Calculated properties

Task: estimate the DFT-PBE result for LiAsF6 (lithium hexafluoroarsenate) [R-3, #148].
Answer: average volume per atom 13.1 Å³/atom

Task: estimate the DFT-r2SCAN result for PtRh2Ru [I-4m2, #119].
Answer: average volume per atom 14.0 Å³/atom

Q: What does DFT-PBE give for Nb5Ni4P4 [I4/m, #87]?
A: The average volume per atom is 13.5 Å³/atom.

Task: estimate the DFT-r2SCAN result for Ac2H6Mo [Fm-3m, #225].
Answer: average volume per atom 13.5 Å³/atom

Task: estimate the DFT-PBE result for Pt3U [P6_3/mmc, #194].
Answer: average volume per atom 18.0 Å³/atom
Experimentally, Pt3U (P63/mmc) has a volume of 17.62 Å³/atom (diffraction).

Q: What does DFT-PBE give for AlCoLi3 [P4mm, #99]?
A: The average volume per atom is 15.6 Å³/atom.

Q: What does DFT-r2SCAN give for C4CrMoScV [P3m1, #156] (NM calculation)?
A: The average volume per atom is 9.8 Å³/atom.

Q: What does r²SCAN+rVV10 give for K3NaNi2As4 [Pmmn]?
A: The average volume per atom is 24.0 Å³/atom.

Q: What does DFT-r2SCAN give for KNiO2 [C2/c, #15]?
A: The average volume per atom is 17.8 Å³/atom.

Task: estimate the DFT-r2SCAN result for IrPTi [F-43m, #216].
Answer: average volume per atom 16.0 Å³/atom

Q: What does DFT-r2SCAN give for AlNi2Th [R-3m, #166]?
A: The average volume per atom is 17.5 Å³/atom.

Task: estimate the DFT-r2SCAN result for N4OSi4 [Pmm2, #25].
Answer: average volume per atom 12.3 Å³/atom

Task: estimate the PBE+U result for MnFeO3 [C2].
Answer: average volume per atom 10.6 Å³/atom

Q: What does DFT-r2SCAN give for AgGdPd6 [P4/mmm, #123]?
A: The average volume per atom is 16.5 Å³/atom.

Q: What does r²SCAN+U give for Sr2NiO2Cl2 [I4/mmm]?
A: The average volume per atom is 17.8 Å³/atom.

Task: estimate the DFT-PBE result for AsRbSn [P6_3mc, #186].
Answer: average volume per atom 34.8 Å³/atom

Q: What does r²SCAN+U give for FeGeO3 (iron metagermanate) [Cc, #9]?
A: The average volume per atom is 9.8 Å³/atom.
When FeGeO3 (C2/c) is measured, the volume is 11.36 Å³/atom (diffraction).

Q: What does r²SCAN+rVV10 give for BaCu2SnSe4 [Ama2]?
A: The average volume per atom is 26.1 Å³/atom.
Experimentally, it has a volume of 26.37 Å³/atom (298 K, diffraction).

Q: What does DFT-PBE give for LaMn2Si2 [I4/mmm, #139]?
A: The average volume per atom is 17.1 Å³/atom.
In the lab, it shows a volume of 18.03 Å³/atom (diffraction).

Q: What does r²SCAN+rVV10 give for Ba(OH)F·H2O [Pmc21]?
A: The average volume per atom is 10.8 Å³/atom.

Q: What does r²SCAN+U give for CoO6V3 [P1, #1]?
A: The average volume per atom is 10.1 Å³/atom.

Task: estimate the DFT-PBE result for MgSn [P4/mmm, #123].
Answer: average volume per atom 24.1 Å³/atom

Task: estimate the r²SCANh result for AlBa2O6Sb [P-3m1, #164].
Answer: average volume per atom 14.7 Å³/atom

Task: estimate the DFT-PBE result for CuHfRbS3 [Cmcm, #63].
Answer: average volume per atom 22.9 Å³/atom

Task: estimate the DFT-PBE result for B2CoCr [Pnma, #62].
Answer: average volume per atom 8.5 Å³/atom

Q: What does r²SCAN+U+rVV10 give for MnV3O(OH)10·H2O [Pc, #7]?
A: The average volume per atom is 7.8 Å³/atom.

Q: What does DFT-r2SCAN give for delafossite AgO2Yb?
A: The average volume per atom is 15.8 Å³/atom.
In experiments on it, the volume is 14.95 Å³/atom (diffraction).

Q: What does r²SCAN+U give for Ba2CrO6Ru [P-6m2, #187]?
A: The average volume per atom is 13.5 Å³/atom.

Task: estimate the r²SCAN+rVV10 result for 2H-WTe2 [P63/mmc].
Answer: average volume per atom 25.8 Å³/atom

Q: What does DFT-r2SCAN give for SrB2O4 (strontium metaborate) [Pbcn, #60]?
A: The average volume per atom is 12.3 Å³/atom.
As measured, it has a volume of 12.26 Å³/atom (293 K, diffraction).

Q: What does r²SCAN+rVV10 give for PdCl2 [P42/mnm]?
A: The average volume per atom is 24.6 Å³/atom.
Measurements on PdCl2 (Pnnm) find a volume of 23.33 Å³/atom (diffraction).

Q: What does DFT-r2SCAN give for CuS6Ti3 [P-3m1, #164]?
A: The average volume per atom is 18.1 Å³/atom.